DFT results

niobium vanadium carbide (Nb2VC2) in C2/m / DFT-r2SCAN / bulk modulus 235 GPa
Cs2Al2CH2Te3 in P2/c / DFT-r2SCAN / volume 30.2 Å³/atom
montroydite (HgO) in Pnma, (010) surface / r2SCAN+D4 / ionization potential 5.84 eV
Zr5C4N in R-3m / linear response in r2SCAN / electron-phonon coupling λ 0.37
potassium sodium aluminum fluoride (KNa11Al4F24) in P1 / DFT-r2SCAN / volume 11.8 Å³/atom
iron cobalt aluminum silicide (Fe5Co5Al6Si4) in I-4 / DFT-PBEsol / density 6.55 g/cm³ / energy above competing phases 12 meV/atom / states at Fermi level 0.18 per eV per atom
Ba1 Bi1 Br1 O2 in Pnma / r2SCAN+rVV10 / calculated band gap 3.92 eV
Te4S in C2 / r2SCAN's bands fitted to HSE06's (with spin-orbit coupling) / band gap of the bands used, in HSE06 with spin-orbit coupling 0.89 eV
Al4 H3 Li1 O8 in Cm / r2SCAN, of the electrons alone, at long wavelengths / birefringence 0.043 / refractive index 1.687
La2ThO4Te in P4/mmm / r2SCAN+rVV10 / calculated band gap 2.36 eV
(111) O13 Pb4 Sb2 Sn2 surface in C2221 / DFT-r2SCAN (remark: may be polar) / surface energy 1.09 J/m2
yttrium indium nitride (YIn11N12) in P3m1 / r2SCAN+rVV10 / formation energy -0.28 eV/atom
intermetallic Ac3Pd4 in R-3 / DFT-r2SCAN / formation energy -0.82 eV/atom
LiTaN2 in I-42d / DFT-HSE06 / calculated band gap 3.03 eV
Tb3Al in P63/mmc / DFT-r2SCAN (remark: 4f moments left out; the magnetic order is undecided) / largest atomic moment 0.17 μB / magnetisation 0.08 T / size of the spin polarisation at Fermi level 0.00 %
β-Y2Si2O7 in C2/m, temperature: 300 / Boltzmann equation in r2SCAN / mean lattice thermal conductivity at 300 K by the Boltzmann equation in r2SCAN 8.83 W/(m K) / lattice thermal conductivity in its worst direction at 300 K by the Boltzmann equation in r2SCAN 6.38 W/(m K) / ratio of the best direction's lattice thermal conductivity to the worst's at 300 K by the Boltzmann equation in r2SCAN 1.77 / mean width of the phonons, as a share of their frequency, at 300 K by the Boltzmann equation in r2SCAN 1.67 % / share of the lattice thermal conductivity that is tunnelling between modes at 300 K by the Boltzmann equation in r2SCAN 3.18 % [experiment: thermal conductivity 6.3 W/(m K) (polycrystal, 295 K, steady-state thermoreflectance)]